CoNi5S8 (F-43m) (+2.4% uniaxial strain along [110]) was studied in PET-MAD-S 1.6 (machine-learned potential), where its average volume per atom equals 15 A^3/atom.
Within DFT-HSE06, Nb2Ti3V4 (P-3m1) is found to have an average volume per atom of 16 A^3/atom.
Pd4Cu3Sn2 (C2/m) (+1% biaxial strain in the (100) plane) was studied in r²SCAN+D3(BJ)-ATM, where its average volume per atom equals 15 A^3/atom.
MgZnBiSbN4 (Pc) was studied in PET-OMat-S (machine-learned potential), where its average volume per atom equals 15 A^3/atom.
As measured, unstrained ZnSe (P63mc) has a volume of 22.39 Å³/atom (diffraction). Within Stillinger-Weber (force field), hexagonal zinc monoselenide (-3% uniaxial strain along [11-20]) is found to have an average volume per atom of 23 A^3/atom.
Within rev-vdW-DF2, N (Immm) (remark: doubtful: two programs disagree under rev-vdW-DF2) is found to have an average volume per atom of 22 A^3/atom.
Within DFT-PBEsol, NbMoIr2Co4 (Cmmm) is found to have an average volume per atom of 12 A^3/atom.
ZrNH (P4/nmm) was studied in SevenNet-l3i5 (machine-learned potential), where its average volume per atom equals 12 A^3/atom.
Sc2MnCuSi4 (Amm2) was studied in PET-OMat-S (machine-learned potential), where its average volume per atom equals 16 A^3/atom.
CoPt2Fe (P4/mmm) was studied in EAM (force field), where its average volume per atom equals 13 A^3/atom.
In experiments on TiO2 (P42/mnm), the volume is 10.40 Å³/atom (diffraction). Within r²SCAN+D3(BJ), titanium(IV) oxide (R3m) is found to have an average volume per atom of 11 A^3/atom.
Within PET-OMat-S (machine-learned potential), HfFe4Al8 (I4/mmm) (at 7.5 GPa) is found to have an average volume per atom of 13 A^3/atom.
When Ca2PbO4 (Pbam) is measured, the volume is 13.73 Å³/atom (diffraction). Ca2PbO4 (I4/mmm) was studied in DFT-PBEsol, where its average volume per atom equals 15 A^3/atom.
Within DFT-HSE06, Na3Ba3Sb2Bi (P-62m) (at 3 GPa) is found to have an average volume per atom of 33 A^3/atom.
Experiment gives Mo2S3 (P21/m) a volume of 16.48 Å³/atom (diffraction). Mo2S3 (P21/m) was studied in DFT-PBEsol, where its average volume per atom equals 16 A^3/atom.
Within optPBE-vdW, Ca3GdNP2 (Immm) is found to have an average volume per atom of 23 A^3/atom.
AlB4N5 (I-4) was studied in PBE0, where its average volume per atom equals 7 A^3/atom.
K4NiPdS4 (C2/m) (-1.2% biaxial strain in the (001) plane) was studied in DFT-r2SCAN, where its average volume per atom equals 23 A^3/atom.
Within DFT-PBEsol, Pb2AuO2I (R-3m) is found to have an average volume per atom of 24 A^3/atom.
Within MACE-MPA-0 (machine-learned potential), RuAg7 (I4/mmm) is found to have an average volume per atom of 17 A^3/atom.
AgCu2GaS4 (Pmn2_1) (-1% uniaxial strain along [001]) was studied in DFT-PBEsol, where its average volume per atom equals 19 A^3/atom.
Ag2HgGeS4 (I-42m) was studied in r²SCANh, where its average volume per atom equals 23 A^3/atom.
Zr4HfSiN2 (P-6m2) (-1.2% biaxial strain in the (0001) plane) was studied in DFT-r2SCAN, where its average volume per atom equals 16 A^3/atom.
Au2InBi2 (P6_3/mmc) (at 4 GPa) was studied in MS-B86bl, where its average volume per atom equals 25 A^3/atom.
As measured, SrTiO3 (Pm-3m) has a volume of 11.85 Å³/atom (diffraction). strontium titanium oxide (R3m) was studied in DFT (LDA) (remark: doubtful), where its average volume per atom equals 12 A^3/atom.
TcPt3O6 (Cmmm) (+3% biaxial strain in the (010) plane) was studied in rev-vdW-DF2, where its average volume per atom equals 12 A^3/atom.
As10Te3 (R-3m) (at 1.5 GPa) was studied in r²SCAN+D3(BJ), where its average volume per atom equals 23 A^3/atom.
C6F4Cl2 (P2_1/c) was studied in PET-MAD-S 1.6+D3(BJ) (machine-learned potential), where its average volume per atom equals 15 A^3/atom.
Within DFT-PBEsol, HfAuSi2 (P4/nmm) is found to have an average volume per atom of 16 A^3/atom.
ScGaAl2O6 (P-3m1) (-1.5% uniaxial strain along [0001]) was studied in DFT-r2SCAN, where its average volume per atom equals 10 A^3/atom.
Sr2In6Cd (P-3m1) was studied in DFT-PBEsol, where its average volume per atom equals 27 A^3/atom.
Within DFT-r2SCAN, Sr2ScNbO6 (Fm-3m) is found to have an average volume per atom of 13 A^3/atom.